Simulation summary

crystal & space group & system & functional & result & observed \\
\hline
ordered Ga₀.₅Al₀.₅Sb & P3m1 & -1.5% uniaxial strain along [11-20] & GGA-PBEsol & mean transverse strain 0.356 % & - \\
TaMoS₃Te & P3m1 & - & optB88-vdW & formation energy -0.9 eV/atom & - \\
ordered Hf₀.₂₅Zr₀.₇₅C & P-43m & - & GGA-PBE & formation energy -0.3 eV/atom & - \\
Eu₅Au₂Sb & I4/mcm & - & PBE+U & lattice constant a 8.386 Å; lattice constant c 14.89 Å & - \\
SnZn3Fe8O16 & P-4m2 & - & r²SCAN & largest spin moment on one atom 4.090 μB & - \\
distorted inverse spinel LiCuVO₄ & - & - & GGA-PBEsol & largest spin moment on one atom 0.595 μB & ordered moment = 0.31 μB (orthorhombically distorted inverse spinel, single crystal, for Cu, elastic neutron diffraction) \\
Nb2AsP & Imm2 & +1.5% uniaxial strain along [010] & PET-OMAD-S (machine-learned potential) & volume 16 Å³/atom & - \\
TaSn₂S₆ & P-3m1 & - & LDA & theoretical band gap 0.0 eV & - \\
TiTaNbC₃ & I4mm & -0.5% uniaxial strain along [110] & r²SCAN & mean transverse strain 0.080 % & - \\
Pt₄Pd & C2/m & +1% biaxial strain in the (001) plane & GGA-PBEsol & longest distance from Pt to its first shell of neighbours 2.806 Å; strain normal to the (001) plane -1.277 % & - \\
Y₅Pb₃ & P6₃/mcm & +1% biaxial strain in the (10-10) plane & PET-OMAD-S (machine-learned potential) & energy relative to the unstrained cell 1.945 meV/atom; mean in-plane stress, positive in tension 1.081 GPa & - \\
Cd₂AsCl & P3m1 & - & SevenNet-0 (machine-learned potential) & bulk modulus 25 GPa & - \\
YScIn₂N₄ & Pmm2 & - & PET-OMat-S (machine-learned potential) & lowest optical phonon at the zone centre (negative if imaginary) 93.69 cm⁻¹ & - \\
PtNiGe & Pmn21 & - & PET-OMat-S (machine-learned potential) & lowest optical phonon at the zone centre (negative if imaginary) 43.31 cm⁻¹ & - \\
ordered Ga₀.₂₅Al₀.₇₅Sb & Pmm2 & - & r²SCAN & formation energy 0.1 eV/atom & - \\
Hf3O8 & Cmmm & - & GGA-PBE & volume 14 Å³/atom & - \\